Computed values

CuNiF7 [P-1] was studied in DFT (r2SCAN), where its cell volume per atom equals 13 A^3/atom.

Within DFT (r2SCAN), MgAl3O [P21/m] is found to have a cell volume per atom of 16 A^3/atom.

Within DFT (r2SCAN), H3 Mn4 N1 [Pm-3m] is found to have a cell volume per atom of 8 A^3/atom.

Co1 Rh2 Sr7 [Cmc21] was studied in DFT (r2SCAN), where its cell volume per atom equals 35 A^3/atom.

Within r²SCAN+rVV10, Cu1 Nb1 O3 [C2/m] is found to have a cell volume per atom of 13 A^3/atom. Measurements on it find a volume of 13.54 Å³/atom (diffraction).

Within DFT-PBEsol, Cr1 Ga1 [R-3m] is found to have a cell volume per atom of 13 A^3/atom. Experiment gives it a volume of 13.78 Å³/atom (diffraction).

Within r²SCAN+rVV10, Cu1 Ni4 Se5 [P21/m] is found to have a cell volume per atom of 17 A^3/atom.

Within r²SCAN+rVV10, Ir1 Mo1 O5 [P21/c] is found to have a cell volume per atom of 11 A^3/atom.